| Compound | Space group | Case | Functional | Average volume per atom [Å³ per atom] | measured |
|---|---|---|---|---|---|
| Au6Cs4S5 | P31m, No. 157 | uniaxial [0001] strain of +0.5% | GGA-PBEsol | 32 | unstrained Au6Cs4S5 (P31m): volume 32.04 Å³/atom (diffraction) |
| BiNb2PS4 | P-3m1 | - | PET-OMAD-S (machine-learned potential) | 19 | - |
| Mn2O14Sb3V3 | R-3m, No. 166 | - | PBE+U | 12 | - |
| FLiMn2O3 | Pnma, No. 62 | - | PBE+U | 11 | - |
| LaYGa2O6 | P4/mmm | - | SevenNet-0 (machine-learned potential) | 12 | - |
| hexagonal vanadium disilicide | - | - | LDA | 12 | volume 12.82 Å³/atom (diffraction) |
| Pd5Pt3 | Cmm2, No. 35 | - | GGA-PBEsol | 15 | - |
| F6Fe2Hg | P42/mnm, No. 136 | - | PBE+U | 14 | - |
| GeSi2 | P3m1, No. 156 | - | GFN1-xTB (tight binding) | 23 | - |
| AgAu2N | P4/mmm, No. 123 | - | PW91 | 20 | - |
| cobalt disilicide | P-3m1, No. 164 | at 4 GPa | SevenNet-0 (machine-learned potential) | 12 | CoSi2 (Fm-3m) at ambient pressure: volume 12.87 Å³/atom (diffraction) |
| FeLiO4S | Cmcm, No. 63 | - | PBE+U | 11 | - |
| AgAs2CuS2 | Pmc21, No. 26 | uniaxial [100] strain of +0.8% | GGA-PBEsol | 21 | - |
| AlGaIn4P6 | Pm, No. 6 | uniaxial [100] strain of +3% | GGA-PBE | 25 | - |
| CoFeP | Pnma, No. 62 | - | GGA-PBEsol | 10 | - |
| NbNi6V | C2/m, No. 12 | - | vdW-DF-C09 | 11 | - |
| C5Mo2W3 | Cm, No. 8 | -1.5% isotropic strain within the (100) plane | SevenNet-0 (machine-learned potential) | 10 | - |
| niobium dioxide | C2/m, No. 12 | +1.2% isotropic strain within the (100) plane | r²SCAN | 14 | unstrained NbO2 (I41/a): volume 11.69 Å³/atom (diffraction) |
| Na3TlF6 | Fm-3m | - | r²SCAN | 16 | - |
| pyrophanite (MnTiO3) | R-3 | - | rigid-ion Morse (force field) | 11 | volume 10.89 Å³/atom (diffraction) |
| CdHgMg2Te4 | Cm, No. 8 | -1% isotropic strain within the (010) plane | PET-OMat-S (machine-learned potential) | 35 | - |
| Ba2O6TiZr | P4/mmm, No. 123 | -1% isotropic strain within the (110) plane | PET-OMat-S+D3(BJ) (machine-learned potential) | 14 | - |
| NbWS2Se2 | P-6m2 | - | GFN1-xTB (tight binding) | 17 | - |
| Ba2ZrPbO6 | P4/mmm | - | r²SCAN | 15 | - |
| 18R-ZnS | R3m | +1.5% biaxial strain in the (0001) plane | Stillinger-Weber (force field) | 20 | unstrained ZnS (10-layer polytype, P63mc): volume 19.76 Å³/atom (diffraction) |
| orthorhombic GeS | Pnma | +1% uniaxial strain along [010] | rev-vdW-DF2 | 21 | unstrained GeS (Pnma): volume 20.48 Å³/atom (diffraction) |
| CoSiV | Pnma, No. 62 | - | rVV10 | 12 | volume 12.23 Å³/atom (293 K, diffraction) |
| AlBN2 | Pmm2 | - | rev-vdW-DF2 | 12 | - |
| MgO6Zn5 | P3m1, No. 156 | - | PET-OMAD-S (machine-learned potential) | 12 | - |
| C36 Co2Ti | P63/mmc, No. 194 | - | MEAM (force field) | 12 | Co2Ti (Fd-3m): volume 12.55 Å³/atom (diffraction) |
| Ga2InP3 | R3, No. 146 | - | MACE-MPA-0 (machine-learned potential) | 23 | - |
| C4Si3Sn | P-43m, No. 215 | uniaxial [111] strain of -0.5% | GGA-PBE | 12 | - |